{"formula": "S₂Se₄Zr₃", "sg": "P3̄m1", "case": "+1% equibiaxial strain in (0001)", "xc": "SCAN+rVV10", "calculated E_gap [eV]": 0.73}
{"formula": "CoGaGe", "sg": "F4̄3m", "xc": "rSCAN", "calculated E_gap [eV]": 0.00}
{"formula": "cadmium telluride (CdTe)", "case": "+2% biaxial (110) strain at constant perpendicular cell length", "measured": "unstrained CdTe (β, F-43m): band gap = 1.44 eV (300 K)", "xc": "DD-RSH-CAM", "calculated E_gap [eV]": 1.52}
{"formula": "Mg₃SnTe₄", "sg": "P4/mmm", "xc": "vdW-DF", "calculated E_gap [eV]": 0.00}
{"formula": "F₃O₃Rb₃Te", "sg": "R3", "case": "keeping the Cs₃TeO₃F₃ lattice", "xc": "HSE12s+SOC", "calculated E_gap [eV]": 4.66}
{"formula": "L12 Pd₃Ti", "xc": "WC", "calculated E_gap [eV]": 0.00}
{"formula": "F₅FrSr₂", "sg": "I4/mmm", "xc": "DFT-PBEsol", "calculated E_gap [eV]": 5.67}
{"formula": "iridium pernitride (IrN₂)", "sg": "P2₁/c", "case": "[100] axis strained uniaxially by -1.5%", "xc": "mBJ", "calculated E_gap [eV]": 0.70}
{"formula": "AsBa₃Be₃H₃P₂", "sg": "R3", "xc": "SCAN+rVV10", "calculated E_gap [eV]": 1.73}
{"formula": "Mg₂STe", "sg": "R3m", "case": "+3% equibiaxial strain in (0001)", "xc": "HSE12", "calculated E_gap [eV]": 2.71}
{"formula": "C₄Hg₄N₇P", "sg": "P1", "xc": "hybrid DFT (HSE06)", "calculated E_gap [eV]": 3.13}
{"formula": "magnesium boron nitride (Mg₃BN₃)", "sg": "P4/mmm", "case": "+2% equibiaxial strain in (001)", "xc": "hybrid DFT (HSE06)", "calculated E_gap [eV]": 1.04}
{"formula": "AlN₂Sc", "sg": "R3̄m", "case": "external pressure of 12 GPa", "xc": "hybrid DFT (HSE06)", "calculated E_gap [eV]": 1.76}
{"formula": "BaFeO₆SrTa", "sg": "F4̄3m", "xc": "DFT-PBEsol", "remark": "not the ground state", "calculated E_gap [eV]": 0.00}
{"formula": "BaNbO₆ScSr", "sg": "Cm", "case": "+0.5% equibiaxial strain in (001)", "xc": "hybrid DFT (HSE06)", "calculated E_gap [eV]": 4.35}
{"formula": "BaBiCaSi", "sg": "Pmmm", "xc": "PBEsol+D3(BJ)", "calculated E_gap [eV]": 0.00}
{"formula": "MoO₄W", "sg": "R3m", "xc": "GW (G0W0@HSE06)", "calculated E_gap [eV]": 1.16}
{"formula": "Cl₅Cs₂NbO", "sg": "I4mm", "xc": "DSH", "calculated E_gap [eV]": 5.48}
{"formula": "YInO3", "sg": "Pnma", "case": "+1.6% biaxial strain in the (010) plane", "measured": "unstrained YInO3 (P63cm): band gap = 3.8 eV (powder, diffuse reflectance edge)", "xc": "hybrid DFT (HSE06)", "calculated E_gap [eV]": 4.18}
{"formula": "CdMg₃O₄", "sg": "Cmmm", "case": "external pressure of 15 GPa", "xc": "DD-r2SCANH", "calculated E_gap [eV]": 5.83}
{"formula": "HfPt₂S₆Se₂Zr", "sg": "Cm", "xc": "r2SCAN+D3(BJ)", "calculated E_gap [eV]": 0.61}
{"formula": "Cu₂Ga₂STe₃", "sg": "C2", "xc": "hybrid DFT (HSE06)", "calculated E_gap [eV]": 1.44}
{"formula": "AgIn₅S₈", "sg": "P4̄2m", "measured": "AgIn5S8 (alloy, Fd-3m): band gap = 1.79 eV (300 K, optical absorption edge)", "xc": "hybrid DFT (HSE06)", "calculated E_gap [eV]": 1.75}
{"formula": "Br₄Cl₂NaRbTe", "sg": "C2", "xc": "DFT-PBEsol", "calculated E_gap [eV]": 2.74}